Task: estimate the optPBE-vdW result for a (010)-oriented surface of orthorhombic GdRu2B2 (space group Fddd) (film thickness 4.4 Å).
Answer: work function φ 4.14 eV

Q: What does PBEsol give for rhombohedral PdPt3Se8 (space group R-3)?
A: The enthalpy of formation is -0.26 eV/atom.

Q: What does r2SCAN give for a (110)-oriented surface of cubic RhZnSn (space group F-43m) (film thickness 8.6 Å)?
A: The calculated band-gap energy is 0.00 eV.

Q: What does PBEsol give for the (110) surface of Au5Zn4Ge (space group P4/mmm) (6.8 Å film)?
A: The average distance from each atom to its closest neighbor is 2.694 Å, the distance between the top and bottom atomic planes of the slab is 4.843 Å and the minimum atomic pair distance r_min is 2.611 Å.

Q: What does HSE06 give for a neutral Te-on-Sn antisite in a sheet of Sn2TeSe6 (27-atom cell)?
A: The ionization potential (IP) is 5.93 eV.

Q: What does r2SCAN+SOC give for a (11-20)-oriented surface of hexagonal SrAs (space group P-6m2) (film thickness 7.2 Å)?
A: The calculated band-gap energy is 0.00 eV.

Q: What does PBEsol give for a lanthanum atom occupying a scandium lattice site (La_{Sc}) in orthorhombic MgScRhIn3 (space group Pmma) (1 in every 4 substituted)?
A: The substitution energy is -0.52 eV.

Q: What does MACE-MPA-0 (machine-learned potential) give for a selenium atom occupying a nitrogen lattice site (Se_{N}) (next to 2 Nb and 4 Zr) in tetragonal Zr2TiNb2N5 (space group I4mm) (1 in every 25 substituted)?
A: The substitution energy is 3.88 eV.

Task: estimate the PBEsol result for a (0001)-oriented surface of rhombohedral FeCuO3 (space group R-3) (film thickness 4.5 Å) (remark: not the ground state).
Answer: surface energy 0.50 J/m2

Task: estimate the optB86b-vdW result for a neutral Sn-on-Si antisite (site 5 of 6) in SnGe9Si6 (space group R3m) (48-atom cell, from the pure elements) (remark: doubtful: it includes the strain energy of another functional's geometry).
Answer: energy of formation 0.29 eV

Task: estimate the r2SCAN result for a neutral zinc-on-sodium antisite defect (Zn_{Na}) in post-perovskite sodium zinc fluoride (supercell size: 30 atoms, reference: pure elements).
Answer: energy of formation 4.26 eV

Task: estimate the HISS result for a platinum atom occupying a niobium lattice site (Pt_{Nb}) (11-fold site) in orthorhombic pentaniobium trisilicide (Nb5Si3) (space group Fmmm) (1 in every 20 substituted).
Answer: mean density of states in a window of roughly ±0.4 eV centred on E_F 0.291 states/eV per atom

Q: What does HSE12s give for Sn substituting for P (site 2 of 2) in In3PSb2 (space group P3m1) (1 in 6) (remark: doubtful: a missing or small moment may come from starting with too little spin, or none)?
A: The total spin magnetic moment of the cell is 0.000 μ_B and the largest atomic spin magnetic moment is 0.000 μ_B.

Task: estimate the r2SCAN result for Ga2Al2N3P (space group R3m).
Answer: enthalpy of formation -0.79 eV/atom

Task: estimate the vdW-DF-C09 result for a neutral tin monovacancy (V_{Sn}) in cubic MgPtSn (space group F-43m) (periodic cell with 24 atoms) (remark: doubtful).
Answer: mean density of states in a window of roughly ±0.4 eV centred on E_F 0.466 states/eV per atom

Task: estimate the PBEsol result for a neutral N-on-C antisite in Nb4MoCN4 (space group P3m1) (40-atom cell).
Answer: mean density of states in a window of roughly ±0.4 eV centred on E_F 0.171 states/eV per atom

Task: estimate the HSE06 result for Zn substituting for Al in In3AlAsSb3 (space group P3m1) (1 in 4).
Answer: mean density of states in a window of roughly ±0.4 eV centred on E_F 0.140 states/eV per atom

Task: estimate the r2SCAN result for a (110)-oriented surface of cubic TiRuRhZn (space group F-43m) (film thickness 6.4 Å).
Answer: work function φ 4.61 eV

Q: What does PBE0 give for monoclinic LiLa2RuO6 (space group P2_1/c) (remark: not the ground state)?
A: The calculated largest energy gap near the Fermi level is 3.043 eV, the calculated energy of the lowest unoccupied state relative to the highest occupied state is 3.043 eV and the largest atomic spin magnetic moment is 1.839 μ_B.
In experiments on it, the ordered moment is 2.2 μB (powder, for Ru, neutron diffraction).

Task: estimate the r2SCAN+rVV10 result for a neutral sulfur monovacancy (V_{S}) (site 2 of 3) in monoclinic Pb4S3Se (space group P2/m) (periodic cell with 32 atoms).
Answer: calculated energy of the lowest unoccupied state relative to the highest occupied state 0.188 eV

Task: estimate the HSE06 result for a (101)-oriented surface of tetragonal AuCuIn4 (space group P4/mmm) (film thickness 11.1 Å).
Answer: mean density of states in a window of roughly ±0.2 eV centred on E_F 0.393 states/eV per atom

Q: What does r2SCAN+rVV10 give for a zinc atom occupying a copper lattice site (Zn_{Cu}) in tetragonal La3Cu4Al4 (space group I-42m) (1 in every 12 substituted)?
A: The mean density of states in a window of roughly ±0.4 eV centred on E_F is 0.497 states/eV per atom.

Q: What does r2SCAN give for a neutral As vacancy in Ti6AlAs2 (space group P31m) (27-atom cell)?
A: The average nearest-neighbor outward relaxation at the defect site is -0.044 Å and the maximum atomic displacement in the host lattice is 0.322 Å.

Task: estimate the PBEsol result for a (100) film of AgBS2 (about 13 Å thick (on the ordered crystal's own axes), with Te for the outermost S).
Answer: ionization potential (IP) 5.14 eV

Q: What does r2SCAN give for a (100)-oriented surface of tetragonal FePt4 (space group I4/m) (film thickness 6.1 Å)?
A: The total magnetic moment per atom is 0.91 μ_B/atom.

Q: What does r2SCAN give for tetragonal Nb6PtGa (space group I4/mmm)?
A: The volume is 17.3 Å^3/atom.

Q: What does HSE06 give for a silver atom occupying a mercury lattice site (Ag_{Hg}) in orthorhombic Mg3HgSe4 (space group Pmn2_1) (1 in every 4 substituted)?
A: The calculated largest energy gap near the Fermi level is 1.996 eV, the calculated energy of the lowest unoccupied state relative to the highest occupied state is 0.333 eV, the total spin magnetic moment of the cell is 1 μ_B and the largest atomic spin magnetic moment is 0.222 μ_B.

Q: What does HSE06 give for a (001)-oriented surface of monoclinic RbTiSe2 (space group C2/c) (film thickness 5.5 Å)?
A: The surface energy is 0.54 J/m2.

Task: estimate the PBEsol result for neutral carbon in an interstitial position (C_{i}) in tetragonal Ce2NiGa10 (space group I4/mmm) (supercell size: 26 atoms, reference: pure elements).
Answer: energy of formation 2.32 eV

Task: estimate the r2SCAN result for a neutral hafnium-on-titanium antisite defect (Hf_{Ti}) (next to 8 Ge and 4 Ti) in orthorhombic HfTi3Ge4 (space group Pmmm) (periodic cell with 32 atoms).
Answer: average nearest-neighbor outward relaxation at the defect site 0.047 Å and maximum atomic displacement in the host lattice 0.077 Å

Q: What does rev-vdW-DF2 give for a (101)-oriented surface of tetragonal Co3Pt2Al (space group P4/mmm) (film thickness 10.4 Å)?
A: The work function φ is 4.99 eV.

Q: What does r2SCAN give for a (100)-oriented surface of orthorhombic YPdAs (space group Pnma) (film thickness 13.9 Å)?
A: The surface energy is 1.46 J/m2.